InAu3O2 (Pmma), uniaxially strained by +2.25% along [001], zero transverse strain
functional: r2SCAN
mean nearest-neighbour (NN) spacing: 2.106 Å
shortest bond length from In to its first coordination sphere: 2.421 Å
distance from indium to the furthest atom in its first coordination sphere: 2.421 Å

NaNbN2 (R-3m), +3% equibiaxial strain in (0001), other strain components zero
functional: r2SCAN
total energy per atom referenced to zero strain: 31.57 meV atom⁻¹
average in-plane normal stress (+ tensile, − compressive): 13.54 GPa

InS, sheet, constrained to the InSe lattice
functional: HSE06
calculated minimum direct energy gap: 1.928 eV

Sn2CdZnO4 (Pm)
functional: LDA
remark: doubtful
mh* (harmonic average over directions): 1.764 m_0

ScGeSbS4 (Cmme)
functional: PET-OMat-S (machine-learned potential)
remark: without LO-TO splitting
highest optical phonon frequency at Γ: 273 cm-1

fcc Co
functional: PBE
mean density of states in a window of roughly ±0.2 eV centred on EF: 1.145 states/eV per atom
mean Fermi speed: 3.817 10⁵ m/s
degree of spin polarisation around EF: -73.84 %
largest local spin magnetic moment μ_spin: 1.710 μB
measured: Co (cubic close-packed (fcc), nanocrystalline, Fm-3m): ordered moment = 1.8 μB (film, 21.6 nm, for Co, 300 K, SQUID magnetometry)

GaAlAsSb (P3m1)
functional: PBE
elastic Debye temperature θD: 298.5 K

CuInAl (F-43m)
functional: SCAN
mean atomic volume: 17.8 Å³ per atom

Ta6AlSb (Pm-3)
functional: PET-OMAD-S (machine-learned potential)
compression modulus: 179 GPa

InAl3PAs3 (R3m)
functional: PBE
heat of formation: -0.42 eV per atom

β-quartz SiO2
functional: PBE
conduction-band effective mass: 0.52 m_0
measured: SiO2 (amorphous): electron mass = 0.5 m_e (film, tunnelling effective mass, thermally grown thin oxide, Fowler-Nordheim tunnelling)

ordered Ga0.5Al0.5P (P-4m2)
functional: MS2
remark: doubtful
conduction-band effective mass: 0.37 m_0